Relaxed structures from a DFT study of Ni on Ge's site in GeO2 (P42/mnm)

They can include metastable forms and reference structures, such as a clean host or a free molecule. Learned potentials proposed many of the starting structures, and made any amorphous part.

A periodic cell (Ge31NiO64), relaxed in DD-RSH-CAM with forces of up to 0.15 eV/Å left:
96
Lattice="0 8.8233 -5.7402 8.8233 0 -5.7402 -8.8233 0 -5.7402" pbc="T T T"
Ni -0.004 8.82 -17.212
O 0.838 7.979 -15.795
Ge -0.003 8.82 -14.358
Ge -0.004 4.409 -14.344
O 1.349 5.771 -14.346
O -1.356 7.468 -14.341
O 3.046 7.468 -14.346
Ge -4.415 8.82 -14.343
Ge 4.409 8.82 -14.343
O 0.845 3.557 -12.909
O -0.854 5.258 -12.908
Ge -2.21 6.613 -12.911
Ge 2.198 6.619 -12.907
O -3.565 7.969 -12.908
O 0.846 7.971 -12.913
O 5.26 7.972 -12.908
O 1.324 1.324 -11.474
O 3.034 3.034 -11.473
O -1.36 3.057 -11.473
Ge -4.414 4.409 -11.473
Ge -0.004 4.408 -11.473
Ge 4.409 4.409 -11.474
O -3.059 5.764 -11.473
O 1.349 5.764 -11.473
O 5.784 5.784 -11.474
O -5.766 7.464 -11.473
O -1.361 7.463 -11.473
O 3.053 7.468 -11.474
O 7.492 7.492 -11.474
Ge -4.416 8.82 -11.474
Ge -0.004 8.82 -11.475
Ge 4.409 8.821 -11.473
O -0.844 0.838 -10.054
Ge -2.206 2.199 -10.046
Ge 2.188 2.188 -10.036
O -3.564 3.558 -10.036
O 0.845 3.557 -10.038
O 5.259 3.558 -10.043
O -5.266 5.259 -10.036
O -0.854 5.259 -10.039
O 3.558 5.259 -10.043
Ge -6.624 6.617 -10.046
Ge -2.211 6.612 -10.035
Ge 2.198 6.619 -10.04
Ge 6.629 6.629 -10.035
O -3.565 7.969 -10.039
O 0.845 7.972 -10.034
O 5.26 7.972 -10.039
O -3.052 1.349 -8.606
O 5.772 1.349 -8.601
O 1.351 1.351 -8.6
O -1.356 3.046 -8.606
O 7.468 3.045 -8.6
O -5.772 3.051 -8.601
O 3.051 3.051 -8.607
Ge -4.415 4.408 -8.602
Ge -0.004 4.409 -8.604
Ge 4.408 4.408 -8.604
O -3.06 5.764 -8.6
O 1.35 5.771 -8.601
O 5.764 5.765 -8.607
O -1.356 7.468 -8.607
O 3.046 7.468 -8.601
Ge -0.002 8.821 -8.588
O -5.267 0.845 -7.169
O -0.853 0.846 -7.173
O 3.558 0.848 -7.17
Ge -6.635 2.189 -7.17
Ge -2.205 2.199 -7.167
Ge 2.204 2.204 -7.168
Ge 6.618 2.199 -7.159
O -3.565 3.558 -7.164
O 0.848 3.559 -7.17
O 5.259 3.558 -7.17
O -5.266 5.259 -7.164
O -0.851 5.26 -7.168
O 3.558 5.26 -7.17
Ge -2.195 6.628 -7.173
Ge 2.199 6.618 -7.16
O 0.837 7.98 -7.15
O -3.059 1.349 -5.733
O 1.352 1.352 -5.733
O 5.76 1.353 -5.733
O -1.356 3.053 -5.734
O 3.055 3.055 -5.734
Ge -0.002 4.409 -5.733
O 1.353 5.76 -5.733
O -5.266 0.845 -4.297
O -0.852 0.845 -4.294
O 3.558 0.848 -4.297
Ge -2.204 2.198 -4.3
Ge 2.205 2.204 -4.299
O 0.848 3.558 -4.297
O -0.852 5.26 -4.299
O 1.351 1.351 -2.867
O -0.843 0.837 -1.411

A periodic cell (Ge31NiO64, charge -1, net moment 1 μB), relaxed in DD-RSH-CAM with forces of up to 0.18 eV/Å left:
96
Lattice="0 8.8233 -5.7402 8.8233 0 -5.7402 -8.8233 0 -5.7402" pbc="T T T"
O 0.854 7.974 -15.777
O -1.361 7.465 -14.356
O 0.855 3.582 -12.921
O -0.852 5.267 -12.919
Ge -2.204 6.622 -12.925
Ge 2.206 6.623 -12.92
O -3.559 7.972 -12.918
O 0.851 7.977 -12.921
O 5.247 7.973 -12.922
O -1.35 3.062 -11.483
Ge 0 4.415 -11.483
O -3.053 5.772 -11.484
O 1.353 5.774 -11.485
O -5.764 7.476 -11.484
O -1.355 7.472 -11.484
O 3.055 7.476 -11.485
Ge -2.182 2.187 -10.051
Ge 2.214 2.217 -10.059
O -3.556 3.562 -10.051
O -5.264 5.27 -10.051
Ge -6.639 6.644 -10.053
Ge 6.611 6.614 -10.06
O -0.853 0.859 -10.035
O 0.856 3.581 -10.046
O 5.268 3.56 -10.04
O -0.853 5.268 -10.049
O 3.559 5.271 -10.04
Ge -2.204 6.622 -10.043
Ge 2.206 6.623 -10.049
O -3.559 7.973 -10.049
O 0.851 7.977 -10.047
O 5.247 7.973 -10.046
Ge 0 0.005 -8.639
O -3.054 1.356 -8.613
O 1.364 1.365 -8.616
O -5.761 3.065 -8.615
O -1.351 3.06 -8.614
O 3.062 3.065 -8.614
Ge -4.41 4.416 -8.619
Ge 0.002 4.416 -8.614
Ge 4.413 4.415 -8.61
O -7.47 5.772 -8.614
O -3.058 5.767 -8.613
O 1.355 5.772 -8.614
O 5.765 5.767 -8.614
O -5.768 7.476 -8.615
O -1.361 7.466 -8.611
O 3.057 7.474 -8.614
O -5.244 0.858 -7.181
O -0.849 0.854 -7.18
O 3.562 0.859 -7.178
Ge -6.608 2.218 -7.169
Ge -2.203 2.209 -7.18
Ge 2.207 2.209 -7.185
Ge 6.642 2.187 -7.174
O -3.556 3.561 -7.187
O 0.856 3.564 -7.178
O 5.267 3.562 -7.177
O -5.265 5.271 -7.188
O -0.852 5.25 -7.182
O 3.56 5.27 -7.177
Ge -2.211 6.614 -7.166
Ge 2.185 6.644 -7.176
O 0.856 7.973 -7.193
Ge -4.411 0.002 -5.744
Ge 0.002 0.004 -5.744
Ge 4.415 0.005 -5.744
O -7.399 1.426 -5.745
O -3.052 1.355 -5.744
O 1.358 1.359 -5.744
O 5.767 1.355 -5.743
O -5.732 3.095 -5.744
O -1.351 3.058 -5.744
O 3.056 3.059 -5.745
Ge -4.411 4.415 -5.744
Ge 0.003 4.417 -5.744
Ge 4.413 4.416 -5.744
O -3.09 5.735 -5.743
O 1.353 5.769 -5.744
O -1.419 7.407 -5.742
O -5.243 0.859 -4.306
O -0.848 0.854 -4.307
O 3.562 0.859 -4.31
Ge -2.202 2.208 -4.308
Ge 2.207 2.21 -4.304
O 0.856 3.564 -4.31
O -0.853 5.249 -4.306
Ge -4.41 0.004 -2.874
Ge 4.413 0.004 -2.874
O -3.052 1.356 -2.873
O 1.364 1.366 -2.873
O -1.351 3.058 -2.873
Ge 0.001 4.415 -2.874
Ge 0.003 0.003 -2.849
O -0.85 0.857 -1.451
Ni 0.002 0.004 -0.003

A periodic cell (Ge31NiO64, charge -1, net moment 3 μB), relaxed in DD-RSH-CAM with forces of up to 0.20 eV/Å left:
96
Lattice="0 8.8233 -5.7402 8.8233 0 -5.7402 -8.8233 0 -5.7402" pbc="T T T"
O 0.873 7.957 -15.721
O -1.362 7.463 -14.348
O 0.85 3.568 -12.92
O -0.852 5.264 -12.917
Ge -2.205 6.62 -12.923
Ge 2.208 6.622 -12.916
O -3.561 7.973 -12.917
O 0.851 7.977 -12.912
O 5.261 7.979 -12.921
O -1.348 3.058 -11.484
Ge -0.002 4.41 -11.483
O -3.054 5.772 -11.484
O 1.356 5.767 -11.485
O -5.768 7.478 -11.484
O -1.357 7.469 -11.484
O 3.062 7.473 -11.484
Ge 2.208 2.21 -10.051
O -0.852 5.266 -10.051
Ge 2.207 6.621 -10.053
Ge 6.619 6.621 -10.054
O -3.561 7.974 -10.051
O 0.851 7.977 -10.056
O -0.869 0.875 -9.981
Ge -2.181 2.186 -10.043
O -3.556 3.562 -10.049
O 0.85 3.567 -10.048
O 5.266 3.563 -10.046
O -5.263 5.27 -10.049
O 3.561 5.268 -10.046
Ge -6.64 6.645 -10.044
Ge -2.206 6.62 -10.046
O 5.261 7.979 -10.047
Ge 0.001 0.004 -8.625
O -3.07 1.366 -8.604
O 1.365 1.367 -8.606
O 5.755 1.367 -8.624
O -5.761 3.065 -8.612
O -1.361 3.076 -8.604
O 3.062 3.064 -8.616
O 7.461 3.074 -8.623
Ge -4.41 4.416 -8.617
Ge 0.002 4.415 -8.614
Ge 4.413 4.416 -8.611
O -7.459 5.756 -8.604
O -3.058 5.768 -8.611
O 1.365 5.756 -8.624
O 5.765 5.768 -8.617
O -5.751 7.464 -8.604
O -1.363 7.463 -8.62
O 3.072 7.464 -8.624
O -5.258 0.853 -7.18
O -0.848 0.854 -7.171
O 3.564 0.858 -7.176
Ge -6.616 2.211 -7.177
Ge -2.204 2.21 -7.177
Ge 2.209 2.211 -7.183
Ge 6.642 2.186 -7.183
O -3.558 3.563 -7.181
O 0.855 3.566 -7.176
O 5.267 3.562 -7.179
O -5.263 5.268 -7.182
O -0.847 5.264 -7.181
O 3.56 5.269 -7.179
Ge -2.205 6.621 -7.173
Ge 2.184 6.645 -7.184
O 0.872 7.957 -7.247
Ge -4.416 0 -5.744
Ge 0.002 0.004 -5.744
Ge 4.42 0.007 -5.744
O -7.432 1.393 -5.744
O -3.058 1.358 -5.744
O 1.36 1.362 -5.744
O 5.771 1.353 -5.743
O -5.748 3.078 -5.744
O -1.353 3.064 -5.745
O 3.057 3.06 -5.744
Ge -4.411 4.415 -5.744
Ge 0.005 4.422 -5.744
Ge 4.413 4.416 -5.743
O -3.075 5.751 -5.744
O 1.351 5.773 -5.744
O -1.386 7.44 -5.744
O -5.257 0.853 -4.308
O -0.848 0.854 -4.317
O 3.564 0.858 -4.312
Ge -2.204 2.21 -4.312
Ge 2.209 2.211 -4.305
O 0.855 3.566 -4.312
O -0.847 5.263 -4.307
Ge -4.41 0.004 -2.873
Ge 0.002 0.004 -2.863
Ge 4.413 0.004 -2.874
O 1.365 1.367 -2.881
Ge 0.002 4.415 -2.875
O -0.869 0.875 -1.507
Ni 0.002 0.004 -0.004
